Simulation summary

RhCuGa₂ [#119]; r2SCAN; density: 9.451 g/cc; nearest-neighbor distance averaged over all atoms: 2.557 Å; lattice constant a: 3.616 Å; unit cell dimension c: 8.219 Å; mean distance between the rhodium site and the 12 closest atoms: 2.677 Å
Ga5AlSb6 [P3m1]; r2SCAN; density: 5.291 g/cc; nearest-neighbor distance averaged over all atoms: 2.655 Å; lattice constant a: 4.344 Å; unit cell dimension c: 21.25 Å; mean distance between the antimony site and the 4 closest atoms: 2.659 Å
copper diselenite [#15]; r2SCAN+D3(BJ) (remark: not the ground state); density: 4.575 g/cc; nearest-neighbor distance averaged over all atoms: 1.726 Å; lattice constant a: 12.31 Å; b-axis length: 4.908 Å; unit cell dimension c: 7.823 Å; cell angle beta (conventional cell): 112.1 ° [observed: a = 12.3 Å (monoclinic, single crystal, 6 K, single-crystal neutron diffraction, on the paper's own axes)]
CaLa₂CoNi [#6]; r2SCAN; density: 5.466 g/cc; nearest-neighbor distance averaged over all atoms: 2.843 Å; average distance from Ni to its 9 nearest neighbors: 2.915 Å; average distance from Co to its 9 nearest neighbors: 2.898 Å
Hf₃Rh [#225]; r2SCAN; density: 13.99 g/cc; nearest-neighbor distance averaged over all atoms: 2.909 Å; lattice constant a: 6.717 Å; mean distance between the hafnium site and the 8 closest atoms: 2.909 Å
BaSbBiO₆ [#149]; r2SCAN; density: 6.250 g/cc; nearest-neighbor distance averaged over all atoms: 2.095 Å; lattice constant a: 5.469 Å; unit cell dimension c: 5.786 Å; mean distance between the antimony site and the 6 closest atoms: 2.002 Å
Sr₂Al₂O₅ [#12]; HSE06; density: 4.479 g/cc; nearest-neighbor distance averaged over all atoms: 1.940 Å; lattice constant a: 10.40 Å; b-axis length: 3.801 Å; unit cell dimension c: 5.978 Å; cell angle beta (conventional cell): 104.2 °
Li₂ZnCdIn₂Se₆ [#1]; HSE06; density: 4.736 g/cc; nearest-neighbor distance averaged over all atoms: 2.512 Å; lattice constant a: 7.269 Å; b-axis length: 7.269 Å; unit cell dimension c: 7.276 Å; average distance from Cd to its 4 nearest neighbors: 2.652 Å